Simulation summary

| formula | symmetry | system | observed | method | remark | result |
|---|---|---|---|---|---|---|
| titanium aluminum sulfide TiAlS3 | Pnma | - | - | HSE06 | - | highest spin magnetic moment among all atomic sites 0.895 μ_B |
| rubidium rhodium sulfide RbRhS2 | R3m | - | - | PBEsol | - | wavenumber of the lowest-lying optical phonon at the Brillouin zone centre (negative if imaginary) 83.13 cm^-1 |
| beryllium selenide BeSe2 | Pa-3 | under 2 GPa pressure | - | PBEsol | - | cell volume per atom 16 Å3/atom |
| Ni2AgSn6 | C2/m | +0.75% biaxial strain in the (001) plane | - | PBEsol | - | density of states within about 0.2 eV of the Fermi energy 0.438 states/eV per atom; energy relative to the unstrained structure 0.558 meV/atom; mean biaxial stress (tension positive) 0.469 GPa |
| ordered LiIn0.5Ga0.5SeTe | P1 | - | - | r2SCAN | doubtful | harmonic average of the effective mass of holes over crystal directions 0.752 m_e |
| cadmium indium bismuth oxide Cd2InBiO6 | R3 | - | - | rMGGAC | - | harmonic average of the effective mass of holes over crystal directions 2.253 m_e |
| Sc3Ru2Ga intermetallic | P4/mmm | under biaxial strain of -2% in the (001) plane | - | TM | - | cell volume per atom 17 Å3/atom |
| Ta2NbMo3 intermetallic | I4/mmm | I4/mmm configuration, 67% heteroatomic pairs | - | PET-OMat-S (machine-learned potential) | - | ΔHf -0.2 eV atom⁻¹ |
| Ag2CO3 | P21/m | +2% uniaxial strain along [001] | - | LAK | - | theoretical Eg^dir 1.794 eV |
| CsLuCl2Br2 | R3m | at 0.5 GPa | - | r2SCAN | - | cell volume per atom 33 Å3/atom |
| Ga4NAs3 | Cm | under 2.5 GPa pressure | - | LDA | - | cell volume per atom 19 Å3/atom |
| PuRhAl intermetallic | P-62m | - | - | r2SCAN | not the ground state | ΔHf -0.8 eV atom⁻¹ |
| ordered MgS0.25Se0.5Te0.25 | C222 | -0.8% [001] uniaxial strain | - | HSE06 | - | theoretical energy band gap 3.2 eV |
| scandium hafnium gold silicide ScHfAu4Si2 | Amm2 | - | - | r2SCAN+rVV10 | - | cell volume per atom 17 Å3/atom |
| AgCo3Al4 intermetallic | P4/mmm | - | - | MACE-MPA-0 (machine-learned potential) | without LO-TO splitting | top zone-centre optical mode 355 cm^-1 |
| Pd12AuSn3 | P4/mmm | +1% uniaxial strain along [001] | - | PET-OMat-S (machine-learned potential) | - | cell volume per atom 16 Å3/atom |
| rubidium plutonium chloride Rb2PuCl6 | P-3m1 | - | - | HISS | doubtful | electron band mass 3.94 m_e |
| NaLa2TlSe3S | P1 | - | - | TPSSh | doubtful: it includes the strain energy of another functional's geometry | energy relative to the ordered Pm structure 3.786 meV/atom |
| RuCoGe2Si2 | R-3m | - | - | SevenNet-l3i5 (machine-learned potential) | - | C44 46.16 GPa; Poisson's ratio νH in the Hill approximation 0.425; vL (polycrystal) 5.041 km/s; transverse sound velocity vt of the polycrystalline aggregate 1.824 km/s; elastic Debye temperature θD 251.3 K |
| Co3AgCu4 intermetallic | Cm | - | - | r2SCAN | - | lattice parameter a 17.32 Å; b-axis length 2.553 Å; c lattice constant 4.512 Å; mass density 9.229 g/cm^3; average distance from each atom to its closest neighbor 2.450 Å; angle β between the conventional lattice vectors a and c 103.6 degrees |
| V8Pt intermetallic | I4/mmm | - | - | r2SCAN+rVV10 | - | ΔHf -0.2 eV atom⁻¹ |
| Na2PdSe2 | Cmc21 | - | - | OFR2 | - | cell volume per atom 22 Å3/atom |
| CsCl-type RhIn | Pm-3m | under biaxial strain of -0.5% in the (110) plane | - | GW (G0W0 from PBE) | - | density of states within about 0.2 eV of the Fermi energy 0.609 states/eV per atom; average Fermi velocity 3.700 10⁵ m/s |
| ZrCo2Zn intermetallic | Fm-3m | - | - | PBEsol+DMFT | - | largest lasting magnetic moment of any d shell in the paramagnetic regime 0.096 μ_B; largest instantaneous d-shell magnetic moment 1.389 μ_B; m*/m_band 1.313 |
| wurtzite ZnTe | P63mc | - | volume = 27.59 Å³/atom (diffraction) | LDA | - | cell volume per atom 28 Å3/atom |
| Hf3PdCoCuAl3 | P-6 | - | - | PET-OMat-S (machine-learned potential) | without LO-TO splitting | top zone-centre optical mode 311 cm^-1 |
| Sc6AsP2Sb3 | C2/m | under biaxial strain of -1.5% in the (010) plane | - | r2SCAN+SOC | - | density of states within about 0.4 eV of the Fermi energy 0.192 states/eV per atom |
| beryllium manganese telluride BeMn3Te4 | P-4m2 | ε = +2.25% along [110], all other strain components zero | - | PBEsol | - | electron band mass 5.12 m_e |
| CuZr intermetallic | Pm-3m | - | - | r2SCAN | - | cell volume per atom 17 Å3/atom |
| lutetium tin telluride Lu4SnTe4 | C2/m | - | - | r2SCAN | - | cell volume per atom 31 Å3/atom |
| barium aluminum iron oxide BaAl2Fe2O7 | P63/m | under 4.5 GPa pressure | - | HSE06 | - | bulk elastic modulus 172 GPa |
| CuPN2 | I-42d | - | - | HSE06 | - | theoretical energy band gap 3.4 eV |